DFT results

Compound; Symmetry; Functional; Remark; Top optical phonon [cm-1]; experiment
PtCdPb; F-43m; DFT (PBEsol); without LO-TO splitting; 124; -
Pd2GeSi; Pmn21; SevenNet-l3i5 (machine-learned potential); without LO-TO splitting; 325; -
YScInN3; P3m1; DFT (r2SCAN); without LO-TO splitting; 604; -
Co3Ni; No. 123; MEAM (force field); without LO-TO splitting; 288; -
Ta2NbCN2; No. 38; DFT (PBE); without LO-TO splitting; 742; -
InGa2P2As; No. 44; DFT (PBE); without LO-TO splitting; 349; -
Li2CaSi; P4/mmm; DFT (PBE); without LO-TO splitting; 410; -
In2Ga3As5; No. 5; PET-OMat-S (machine-learned potential); without LO-TO splitting; 241; In0.4Ga0.6As (alloy, F-43m): highest zone-centre phonon 260 cm⁻¹ (far-infrared reflectivity)
Cu2WP2Cl2; Fmm2; PBE+D3(BJ); without LO-TO splitting; 450; -
MgSnAs2; No. 160; DFT (PBEsol); without LO-TO splitting; 324; -
Ti2Al2CN; No. 44; PET-MAD-S 1.6 (machine-learned potential); without LO-TO splitting; 710; -
K4BePAs; No. 160; PET-MAD-S 1.6 (machine-learned potential); without LO-TO splitting; 837; -